trigonal WMoS$_3$Se in No. 164, As substitutional on Se, 1-in-6 replacement by rVV10 (remark: doubtful) => calculated largest energy gap near the Fermi level 0.573 eV
gamma-lead tetragermanate by HSE06 => calculated largest energy gap near the Fermi level 5.326 eV, calculated HOMO-LUMO gap 5.326 eV
orthorhombic ZrGeSiN4 in I2_12_12_1, Al incorporated on the Ge sublattice, sublattice concentration 1/4 by DD-r2SCANH => calculated largest energy gap near the Fermi level 2.992 eV, calculated HOMO-LUMO gap 0.617 eV, net magnetic moment of the simulation cell (spin only) 1 μB, largest local magnetic moment (spin contribution) 0.291 μB
W4STe7 in Pm by evGW0@r2SCAN => calculated largest energy gap near the Fermi level 1.026 eV, calculated HOMO-LUMO gap 1.026 eV
monoclinic rubidium indium sulfide (RbIn$_5$S$_8$) in No. 12, I substitutional on S (site 4 of 4), 1-in-16 replacement by HSE06 => calculated largest energy gap near the Fermi level 2.087 eV, calculated HOMO-LUMO gap 0.000 eV
orthorhombic sodium calcium tantalum oxide (Na$_3$Ca$_2$TaO$_6$) in No. 70 by r2SCAN+rVV10 => calculated largest energy gap near the Fermi level 4.810 eV, calculated HOMO-LUMO gap 4.810 eV
rhombohedral Ga$_3$AlB$_3$N$_7$ in No. 160, O substitutional on N (site 7 of 7), 14.3% O doping by r2SCAN => calculated largest energy gap near the Fermi level 0.343 eV, calculated HOMO-LUMO gap 0.314 eV
1T-hafnium diselenide in No. 164 by TASK => calculated largest energy gap near the Fermi level 1.385 eV, calculated HOMO-LUMO gap 1.385 eV [experimental value: band gap = 1.1 eV]
Cd5ZnS6 in Pm, neutral Cd vacancy (site 4 of 5), 24-atom cell by HSE06 => calculated largest energy gap near the Fermi level 1.760 eV, calculated HOMO-LUMO gap 0.000 eV, net magnetic moment of the simulation cell (spin only) 2 μB, largest local magnetic moment (spin contribution) 0.316 μB
monoclinic CdZn$_3$S$_2$Te$_2$ in No. 6, neutral Cd self-interstitial, 32 atoms/cell by AM05 => calculated largest energy gap near the Fermi level 0.583 eV, calculated HOMO-LUMO gap 0.583 eV
zirconium titanium tin sulfide (ZrTiSnS$_6$), neutral Zr on the Sn site in a sheet, 36 atoms/cell by HSE06 => calculated largest energy gap near the Fermi level 1.409 eV, calculated HOMO-LUMO gap 1.409 eV
trigonal Ga$_7$AlTe$_4$Se$_4$ in No. 156 by HISS => calculated largest energy gap near the Fermi level 1.188 eV, calculated HOMO-LUMO gap 1.188 eV
tetragonal Zr$_2$TiGeO$_8$ in No. 82, neutral Zr self-interstitial, 24 atoms/cell by HSE06 (remark: doubtful: two programs disagree under PBEsol) => calculated largest energy gap near the Fermi level 2.704 eV, largest local magnetic moment (spin contribution) 0.765 μB
Y3Sc2GaN6 in Cm by DD-r2SCANH => calculated largest energy gap near the Fermi level 1.841 eV, calculated HOMO-LUMO gap 1.841 eV
triclinic lead hafnium titanium oxide (Pb$_2$HfTiO$_6$) in No. 2, Se substitutional on O (site 6 of 6), 1-in-24 replacement by r2SCAN (remark: doubtful: the cell isn't fully relaxed) => calculated largest energy gap near the Fermi level 2.720 eV, calculated HOMO-LUMO gap 2.720 eV
LiNbO2 in P63/mmc by SCAN+rVV10 => calculated largest energy gap near the Fermi level 1.809 eV, calculated HOMO-LUMO gap 1.809 eV
In6TeS2Se3 in Cm, neutral Te-on-S antisite (site 2 of 2), 36-atom cell by r2SCAN+D3(BJ) => calculated largest energy gap near the Fermi level 0.959 eV, calculated HOMO-LUMO gap 0.959 eV
orthorhombic barium disilicide, F substitutional on Si (site 1 of 3), 3.12% F doping by HSE06 => calculated largest energy gap near the Fermi level 0.785 eV, calculated HOMO-LUMO gap 0.785 eV, net magnetic moment of the simulation cell (spin only) 1 μB [experimental value: undoped BaSi2 (orthorhombic, BaSi2 type, Pnma): band gap = 1.3 eV (300 K, indirect; one of two listed values)]
monoclinic magnesium pyrovanadate in No. 15 by HSE06 => calculated largest energy gap near the Fermi level 4.732 eV, calculated HOMO-LUMO gap 4.732 eV
CdHg7S3Te5 in P1, neutral S vacancy (site 2 of 3), 32-atom cell by HSE06 => calculated largest energy gap near the Fermi level 0.981 eV, calculated HOMO-LUMO gap 0.981 eV
trigonal InGa$_7$Se$_5$S$_3$ in No. 156 by HSE06+D3(BJ) => calculated largest energy gap near the Fermi level 1.893 eV, calculated HOMO-LUMO gap 1.893 eV
orthorhombic indium gallium phosphide (In$_6$GaP$_7$) in No. 44, Cd substitutional on In (site 3 of 3), 1-in-12 replacement by HSE06 => calculated largest energy gap near the Fermi level 1.263 eV, calculated HOMO-LUMO gap 0.000 eV
rhombohedral barium osmium bismuth oxide (Ba$_2$OsBiO$_6$) in No. 148, Cl substitutional on O, 1-in-18 replacement by r2SCAN+D3(BJ) (remark: not the ground state) => calculated largest energy gap near the Fermi level 0.385 eV, calculated HOMO-LUMO gap 0.385 eV
monoclinic CdHg$_5$Se$_2$Te$_4$ in No. 8, neutral Hg on the Se site (next to 4 Hg), 36 atoms/cell by M06-SX => calculated largest energy gap near the Fermi level 0.476 eV